Simulation summary

At the vdW-DF-cx level, a neutral vacant Co site in FeCoSn4 (space group I422, no. 97) (24-atom supercell) shows a density of states N(E) averaged over approximately E_F ± 0.4 eV of 0.721 states/eV per atom, an electron spin polarization in an energy window around E_F of -32.97 %, a M_tot per cell of 9.023 μ_B and a maximum local spin moment of 2.080 μ_B. At the HSE06 hybrid DFT level, the (001) facet of Co8Cu (space group I4/mmm, no. 139) (film 3.5 angstroms in thickness) shows a work function φ of 4.26 eV. According to HSE06 hybrid DFT, the (10-10) surface of Nb2Co3Sn (space group P63/mmc) (8.6 Å film) has a calculated E_gap of 0.00 eV. At the rMS-RPBEl level, the (110) facet of ScIrGa2 (space group Cmcm, no. 63) (film 7.7 angstroms in thickness) shows a work function φ of 3.36 eV. At the r2SCAN meta-GGA level, V substituting for Ti in TiCoAs (space group Pnma) (1 in 8) shows a density of states N(E) averaged over approximately E_F ± 0.4 eV of 0.527 states/eV per atom, an electron spin polarization in an energy window around E_F of 7.89 %, a M_tot per cell of 0.773 μ_B and a maximum local spin moment of 1.543 μ_B. According to DFT-LDA, the (11-20) surface of Np2NSb (space group R-3m) (5.0 Å film) has a work function φ of 3.63 eV. According to rMS-RPBEl, a neutral vacant Pd site (site 4 of 4) in Zr2Pd9Cu (space group P4/mmm, no. 123) (24-atom host supercell, chemical potentials taken from the elemental phases) (remark: doubtful: it includes the strain energy of another functional's geometry) has a formation energy of 1.80 eV. At the HSE06 hybrid DFT level, the (010) facet of Sc2BiSbO8 (space group Cmmm, no. 65) (film 6.9 angstroms in thickness) shows a conduction band minimum below the vacuum level of 5.89 eV. According to HISS, Mg substituting for Ti in MnTiVSe4 (space group P1) (1 in 4) has a calculated largest gap near E_F of 1.632 eV, a calculated occupied-unoccupied gap of 1.632 eV, a M_tot per cell of 0.000 μ_B and a maximum local spin moment of 4.638 μ_B. At the DFT (PBEsol) level, La4Te2SeS5 (space group P1, no. 1) shows a volume of 24.7 A^3/atom. According to HISS, a Pd substitutional on Ni (11-fold site) in YNi2Zn (space group Pmma, no. 51) (6.25% Pd doping) has a density of states N(E) averaged over approximately E_F ± 0.4 eV of 0.463 states/eV per atom. According to HSE12s, Hf2TaNbO8 (space group Cmm2, no. 35) has a calculated E_gap of 0.00 eV. At the HSE06+D3 level, a sheet of In5GaSe3S3 (space group Cm, no. 8) (1L) shows an ionization potential of 6.56 eV. At the TASK level, the (110) facet of CdSn3Te4 (space group P4/mmm, no. 123) (film 6.2 angstroms in thickness) shows a calculated E_gap of 0.27 eV. When CdSn3Te4 (rock salt, Fm-3m) is measured, the optical gap is 0.8 eV (film, 298 K, direct, approximate, optical transmission). At the HSE06 hybrid DFT level, a (010) film of TiMo3 (thickness ≈ 9 Å, indexed as {110} in the underlying cubic cell, Al substituted for the outermost Ti) shows a calculated E_gap of 0.00 eV. At the DFT (PBEsol) level, a neutral vacant S site (site 1 of 2) in Ge7S2Se4Te (space group Cm, no. 8) (42-atom supercell) shows a mean outward NN displacement Δr around the defect of -0.120 Å and a maximum host-atom displacement Δr_max of 0.432 Å. According to HSE12, the (11-20) facet of In4P3As (space group R3m, no. 160) (film 6.3 angstroms in thickness) has a calculated minimum direct band gap of 1.704 eV. At the PBEsol+DMFT level, a neutral Te-on-V antisite (next to 3 Se and 3 Te) in Hf3V2Se9Te (space group P3m1) (45-atom cell) shows a largest local d moment surviving at long times in the paramagnet of 1.466 μ_B and a largest unscreened (instantaneous) d-shell local moment of 2.262 μ_B. According to r2SCAN meta-GGA, TaIrNiZn (space group I-4m2, no. 119) has a volume of 13.9 A^3/atom. At the DFT (PBEsol) level, Fe2PtPd (space group P2/m, no. 10) shows a density of states N(E) averaged over approximately E_F ± 0.4 eV of 0.757 states/eV per atom, an electron spin polarization in an energy window around E_F of -41.41 % and a maximum local spin moment of 2.929 μ_B. At the GAM level, AgNi4Sn (space group F-43m, no. 216) shows a volume of 13.7 A^3/atom. At the DFT (PBEsol) level, Pb3CdS2Te2 (space group Pm, no. 6) shows a calculated occupied-unoccupied gap of 0.000 eV. At the vdW-DF3-opt1 level, a neutral vacant I site in paraelectric antimony sulfoiodide (24-atom host supercell, chemical potentials taken from the elemental phases) (remark: doubtful: it includes the strain energy of another functional's geometry) shows a formation energy of 2.29 eV. At the SevenNet-l3i5 (machine-learned potential) level, Mn2Ni4Au2N (space group I4/mmm) (remark: not the ground state) shows a formation energy from the elements of -0.03 eV atom⁻¹. At the DFT-LDA level, silver indium telluride (AgInTe2) (space group P3m1, no. 156) (remark: doubtful: it includes the strain energy of another functional's geometry) shows a formation energy from the elements of -0.14 eV atom⁻¹. In experiments on AgInTe2 (I-42d), the formation enthalpy is -0.298 eV per atom (at 298 K, by electromotive force measurements). According to r²SCAN+D4, Mg2Cd3Te5 (space group I-4m2, no. 119) has a volume of 34.2 A^3/atom. At the r2SCAN meta-GGA level, the (001) facet of In3Te (space group Pnma, no. 62) (film 16.1 angstroms in thickness) (remark: doubtful) shows a surface energy γ of 0.26 J/m^2. At the r2SCAN meta-GGA level, Pt2In3 (space group P-3m1, no. 164) shows a lattice parameter a of 4.565 Å and a c-axis lattice parameter of 5.575 Å. In the lab, it shows a = 4.53, c = 5.51 Å (D5_13). At the vdW-DF3-opt2 level, a sheet of Nb3S4 (space group P-3m1) (1 layer) shows a cleavage energy E_cl of 0.41 J/m^2. According to DFT (PBEsol), the (110) facet of Cs2NaCrF6 (space group Fm-3m, no. 225) (film 6.1 angstroms in thickness) has a conduction band minimum below the vacuum level of 2.12 eV. At the r2SCAN meta-GGA level, the (010) facet of gallium (Ga) (space group Cmcm, no. 63) (film 16.0 angstroms in thickness) shows a density of states N(E) averaged over approximately E_F ± 0.2 eV of 0.364 states/eV per atom. At the r2SCAN meta-GGA level, the (100) facet of Ca2Rh2Sb (space group C2/c, no. 15) (film 4.8 angstroms in thickness) shows a density of states N(E) averaged over approximately E_F ± 0.2 eV of 0.551 states/eV per atom.